Calculated properties

In2AlN3 in P-3m1 by r2SCAN (remark: without LO-TO splitting) -> maximum zone-center phonon frequency (no LO-TO splitting) 632 cm⁻¹
ZrTi2Ru3 in P4/mmm, No. 123 by r2SCAN -> ρ(300 K) 7.0 μΩ·cm
Ca2ICl3 in Cm, No. 8 by vdW-DF3-opt1 -> atomic volume 30.6 A^3/atom
YRh2PtB in P4/mmm, No. 123 by r2SCAN-L -> calculated band gap 0.00 eV
HfRh2Zn in P4/mmm by LDA -> min. optical phonon freq. at Γ (imag. as negative) 137.2 cm⁻¹
TiCoSi in P63mc, No. 186 by PET-OMat-S (machine-learned potential) -> atomic volume 13.3 A^3/atom
BaAgO2 in Cmmm, No. 65 by HSE06 -> DOS within ~0.4 eV of EF 0.132 states/eV per atom
AgMn2GaTe4 in I-42m, No. 121 by PBEsol (remark: not the ground state) -> formation enthalpy -0.05 eV atom⁻¹
SrTiSb in I4/mmm, No. 139, in the unit cell of SrScSb by HSE06 -> magnetic moment 0.67 μB/atom
MgTlAlSeTe3 in P1, No. 1 by TM -> formation enthalpy -0.46 eV atom⁻¹
ScAgSSe in R3m, No. 160 by PBEsol -> elastic tensor component C13 61.21 GPa, elastic tensor component C33 146.8 GPa, elastic tensor component C44 13.09 GPa, Poisson's ratio from the Hill-averaged bulk and shear moduli 0.373, longitudinal wave velocity of the polycrystalline aggregate 4.450 km/s, polycrystalline transverse sound velocity 2.005 km/s
La2In3Sn in Cm, No. 8 by BEEF-vdW -> DOS within ~0.2 eV of EF 0.696 states/eV per atom
ThNBr in P4/nmm, No. 129, -0.5% equibiaxial strain in (001) by LDA (remark: doubtful: it relaxed to a cell whose proportions differ from the given one's by over 8%) -> atomic volume 19.9 A^3/atom
Y2ScZn in P4mm, No. 99 by PET-OMat-S (machine-learned potential) -> K0 48 GPa
tetragonal BaO2 in I4/mmm by HSE06 -> calculated smallest valence-to-conduction band gap at the same k-point 3.747 eV
Pd5Ga in P-62m, No. 189 by PBEsol -> formation enthalpy -0.32 eV atom⁻¹
Rb2CaThSe4 in P2/m by optB86b-vdW -> formation enthalpy -1.74 eV atom⁻¹
Sc3Ir2Cu in P4/mmm, No. 123 by PBEsol (remark: without LO-TO splitting) -> maximum zone-center phonon frequency (no LO-TO splitting) 324 cm⁻¹
Lu10PN in P2/m, No. 10 by PET-OMAD-S (machine-learned potential) -> polycrystalline shear modulus in the Voigt-Reuss-Hill approximation 30.18 GPa, E_VRH 75.89 GPa, Poisson's ratio from the Hill-averaged bulk and shear moduli 0.257, longitudinal wave velocity of the polycrystalline aggregate 3.019 km/s, polycrystalline transverse sound velocity 1.726 km/s, θD^el 196.6 K
SiNbC2 in I41/amd, No. 141 by r2SCAN -> ρ 5.995 g/cc, nearest-neighbor distance averaged over all atoms 1.994 Å, a 4.389 Å, lattice parameter c 8.339 Å, ⟨dNN⟩ (Si site, 6-fold coordination) 2.109 Å
WRh2 in Immm, No. 71 by HISS -> DOS within ~0.2 eV of EF 0.547 states/eV per atom, average electron speed at the Fermi level 6.523 10⁵ m/s, polycrystalline shear modulus in the Voigt-Reuss-Hill approximation 151.3 GPa, E_VRH 394.0 GPa, Poisson's ratio from the Hill-averaged bulk and shear moduli 0.302, longitudinal wave velocity of the polycrystalline aggregate 5.891 km/s
Zr5Ru3 in P4/mmm, No. 123 by HSE06 -> atomic volume 18.5 A^3/atom
Ba2Sn in I4/mmm, No. 139 by vdW-DF2 -> formation enthalpy -0.44 eV atom⁻¹
Cs3Sc2AlSb3H3 in R3, No. 146 by PBEsol -> average electron effective mass 1.06 mₑ
HfZrC in P3m1 by GAM -> atomic volume 16.7 A^3/atom
SrCaGe2Se4 in P2/m, No. 10 by WC -> calculated smallest valence-to-conduction band gap at the same k-point 1.277 eV
Y2Sc2AlN5 in R3m, No. 160, -2% strain applied along the [1-100] axis by HSE06 -> calculated band gap 1.07 eV
MoSi2-type TaNi2 by HSE06 -> atomic volume 12.9 A^3/atom; vs measured: volume 13.23 Å³/atom (diffraction)
ilmenite-type ZnSnO3 in R-3, +2.4% uniaxial strain along [0001] by HSE06 -> atomic volume 11.6 A^3/atom
Mg2HgZn2O5 in R3m, No. 160, at 3 GPa by HSEsol -> calculated smallest valence-to-conduction band gap at the same k-point 1.124 eV
Zn2ScSn in P4/mmm by PBEsol -> formation enthalpy -0.42 eV atom⁻¹
Mg2CdZnO4 in P-4m2, -0.5% uniaxial strain along [001] by PBEsol (remark: without LO-TO splitting) -> maximum zone-center phonon frequency (no LO-TO splitting) 604 cm⁻¹